Computed values

In the lab, VYO4 (I41/amd) shows a volume of 13.28 Å³/atom (diffraction). zircon-type VYO₄ was studied in HSE06, where its volume per atom equals 13 A^3/atom.
NiFeZr₄As₂ (space group No. 6) was studied in r²SCAN, where its volume per atom equals 18 A^3/atom.
Within r²SCAN, InPt₂Ba₂ (space group No. 15) is found to have a volume per atom of 28 A^3/atom.
Within PBEsol, Hf3SiO8 (space group Immm) (remark: doubtful: two programs disagree under PBEsol) is found to have a volume per atom of 11 A^3/atom.
Within PET-OMAD-S+D3(BJ) (machine-learned potential), Bi₂BaLi₄ (space group No. 12) is found to have a volume per atom of 24 A^3/atom.
PdRb₂Br₂ClI (space group No. 38) was studied in PBEsol, where its volume per atom equals 37 A^3/atom.
Co₃FeTi₁₂ (space group No. 12) was studied in r²SCAN, where its volume per atom equals 15 A^3/atom.
LiLaTe2 (space group R-3m) was studied in PBEsol, where its volume per atom equals 30 A^3/atom.
Measurements on WO2 (P21/c) find a volume of 11.09 Å³/atom (diffraction). Within PBEsol, WO₂ (space group No. 70) is found to have a volume per atom of 11 A^3/atom.
Mn₆BSi₂ (space group No. 189) was studied in r²SCAN, where its volume per atom equals 12 A^3/atom.
Within PBEsol, InVO₃ (space group No. 161) is found to have a volume per atom of 11 A^3/atom.
Within SOGGA, CdIn4As4Se (space group R3m) is found to have a volume per atom of 28 A^3/atom.
CuNiSc (space group No. 63) was studied in r²SCAN+rVV10, where its volume per atom equals 14 A^3/atom.
Within PET-OMAD-S (machine-learned potential), TiIrAu (space group C2/m) is found to have a volume per atom of 15 A^3/atom.
SnInZn₈Cu₁₀ (space group No. 139) was studied in r²SCAN+D3(BJ), where its volume per atom equals 13 A^3/atom.
Within r²SCAN, Al₂PtRh (space group No. 123) is found to have a volume per atom of 14 A^3/atom.
MoWTa₃ (space group No. 12) was studied in r²SCAN, where its volume per atom equals 17 A^3/atom.
Within PET-OMat-S (machine-learned potential), LaAg2Al2 (space group Fmmm) is found to have a volume per atom of 22 A^3/atom.
Within r²SCAN+D3(BJ), Ti2Pt3Se10 (space group C2/m) is found to have a volume per atom of 22 A^3/atom.
Ni₃GeTe₂ (space group No. 194) was studied in r²SCAN+D3(BJ), where its volume per atom equals 18 A^3/atom.
Within MACE-MPA-0 (machine-learned potential), MnZn4Ga8 (space group Immm) is found to have a volume per atom of 17 A^3/atom.
Within PBEsol, La₂UO₆ (space group No. 164) is found to have a volume per atom of 14 A^3/atom.
Within HSE06, AsTe (space group Fm-3m) is found to have a volume per atom of 25 A^3/atom.
AlGaSe₃ (space group No. 9) was studied in PET-OMat-S (machine-learned potential), where its volume per atom equals 26 A^3/atom.